crystal  space group  case  theory  formation enthalpy [eV per atom]  experiment
TbRhBi  Pnma  no spin  r²SCAN  -0.83  -
KPt4BAs2  P4/mmm  -  r²SCAN  -0.37  -
α-sodium manganese dioxide  C2/m  -  PBEsol  -1.72  -
Li3Cr3SiO8  P2/m  -  r2SCAN+U  -2.51  -
La2FeReN5  P4/mmm  -  r²SCAN  -0.92  -
CoMoCl5  C2/m  -  PBE  -0.79  -
KNaO  I-4  -  r2SCANh  -1.18  -
PbCu2O2  C2/c  -  PBE  -0.68  -
Sc2FeRh5B2  P4/mbm  -  PBE  -0.72  -
ThAuIn  F-43m  -  r²SCAN  -0.73  -
FeThI5Br  P1  -  r2SCAN+U+rVV10  -1.07  -
GdOF  Cmcm  -  r²SCAN  -3.97  GdOF (R-3m): formation enthalpy = -4.148 eV/atom (powder, 298 K, oxide melt drop solution calorimetry)